First-principles data

In the lab, unstrained TiSi2 (Fddd) shows a volume of 14.14 Å³/atom (diffraction). When C54 TiSi2 (space group Fddd) (+1% biaxial strain in the (010) plane) is calculated with r²SCAN, the V/N is 14.2 Å³ per atom.
We ran r²SCAN+SOC on WVN (space group C2/m) and found that its mean density of states in a window of roughly ±0.2 eV centred on E_F is 0.557 states/eV per atom.
When C4 Hf2 Nb1 V1 (space group No. 65) is calculated with optPBE-vdW, the theoretical band gap is 0.00 eV.
We ran mBEEF on ordered MgSe0.5Te0.5 (space group No. 156) and found that its V/N is 29.8 Å³ per atom.